Computed values

Q: What does mBEEF give for B-site Cu (site 1 of 4) in β-B3Si (1 of 48 replaced)?
A: The calculated widest gap near the Fermi level is 0.452 eV and the calculated gap between filled and empty levels is 0.452 eV.
When undoped B3Si (Imma) is measured, the band gap is 2.0 eV (diffuse reflectance).

Q: What does HSE06 hybrid DFT give for Al₈Hf₃Nb (Cm, monoclinic)?
A: The density of states within about 0.4 eV of the Fermi level is 0.324 states/eV per atom.

Q: What does r2SCAN meta-GGA give for the (001) surface of Pb3S2I2 (C2/m) (16.2 Å film)?
A: The surface energy is 0.1 J/m².

Task: estimate the r2SCAN meta-GGA result for the (110) surface of CoPtCu2 (P4mm) (7.5 Å film).
Answer: net magnetic moment 0.6 μB per atom